| crystal | space group | system | method | remark | result | expt. |
|---|---|---|---|---|---|---|
| (0001)-oriented Cs3Ga3C16 surface | P6/mmm | - | r2SCAN+rVV10 | - | work function 2.12 eV | - |
| MgAlBO4 | I-4 | - | r²SCAN | - | density 2.95 g/cm³; energy above competing phases 75 meV/atom; cohesive energy 6.20 eV/atom | MgAlBO4 (sinhalite, Pnma): density = 3.5 g/cm³ |
| GdGaO3 | Pnma | - | HSE | - | computed least direct gap 5.72 eV; density 8.14 g/cm³; energy above competing phases 39 meV/atom | - |
| KSrPO4 | Pnma | - | HSE | - | computed least direct gap 7.10 eV; computed band gap with spin-orbit coupling 7.10 eV | - |
| K15Al17Se32 | P1 | neutral Al vacancy | r²SCAN | - | change of the net moment by a vacancy 0.00 μB | - |
| YAg5Te4 | P-1 | - | r2SCAN+rVV10 | - | volume 26.2 Å³/atom | - |
| In2Se5 | C2/c | - | r2SCAN+rVV10 | - | bulk modulus 20 GPa | - |
| LiAgZnSnTe4 | I-4 | - | r2SCAN+rVV10 | - | density 5.40 g/cm³; energy above competing phases 17 meV/atom; cohesive energy 2.94 eV/atom | - |
| CdInAsTe | R3m | - | r2SCAN+rVV10 | - | volume 31.1 Å³/atom | - |
| CsHf16Si16Sb9Te7 | Cm | - | r2SCAN+rVV10 | - | net moment 0.00 μB/atom | - |
| (10-10)-oriented Cu3Ta7O19 surface | P63/m | - | GGA-PBEsol | may be polar | surface energy 1.09 J/m2 | - |
| Mg2TiSnO6 | R-3 | - | r²SCAN | - | energy of formation -2.77 eV/atom | - |
| ZrOSe | P4/nmm | - | r2SCAN+rVV10 | - | energy of formation -2.68 eV/atom | - |
| Li2SrBr4 | P4122 | - | r²SCAN | - | bulk modulus 20 GPa | - |
| RbCdCl3 | Pnma | - | HSE | - | computed band gap 3.64 eV | - |
| LaRhSi3 | I4mm | (101) surface | r²SCAN | - | surface energy 1.39 J/m2 | - |
| (001)-oriented Ba2Cu5Si2 surface | C2/m | - | r²SCAN | - | surface energy 0.67 J/m2 | - |
| Hf3TeSe | I4mm | - | r2SCAN+rVV10 | - | density 10.89 g/cm³; energy above competing phases 26 meV/atom; cohesive energy 5.94 eV/atom; states at Fermi level 0.36 per eV per atom | - |
| BeCN2 | Cmc21 | - | GW (G0W0@r2SCAN) | - | computed band gap 2.43 eV | - |
| Li2Al2VO5 | C2/m | - | r2SCAN+U | - | computed band gap 2.43 eV | - |
| Zr3NiPt2 | Cmcm | - | r²SCAN | - | bulk modulus 166 GPa | - |
| CsZr3Se6 | C2/m | - | r²SCAN | - | volume 33.7 Å³/atom | - |
| LaGaTe2 | P21/m | - | r2SCANh | - | computed band gap 1.66 eV | - |
| PaNiAs | P-6m2 | - | r²SCAN | - | net moment 0.00 μB/atom | - |
| (11-20)-oriented Hf2RhPdSnAs surface | R3m | - | r²SCAN | - | work function 4.16 eV | - |
| AuReN2 | P63/mmc | - | GGA-PBEsol | - | shear modulus 115 GPa; Young's modulus 303 GPa | - |
| MgO | I4/m | - | r2SCAN+U | - | density 2.38 g/cm³ | MgO (Fm-3m): density = 3.58 g/cm³ (Irtran 5) |
| (10-12)-oriented Hf2TaW3 surface | P-3m1 | - | r²SCAN | - | surface energy 2.57 J/m2 | - |
| In8Ga3AlAs12 | I-4 | - | HSEsol | - | volume 25.7 Å³/atom | - |
| Si19C20 | P31m | - | DD-r2SCANH | - | computed band gap 2.95 eV | - |
| CaCu2O3 | Pmmn | - | r2SCAN+U+rVV10 | - | largest atomic moment 0.60 μB; magnetisation 0.00 T; lead of parallel spins over the best other order -124.3 meV per magnetic atom | ordered moment = 0.2 μB (orthorhombic pseudo-ladder, single crystal, for Cu, neutron diffraction) |
| Zr7O13(TeO3) | P1 | - | r²SCAN | - | energy of formation -3.36 eV/atom | - |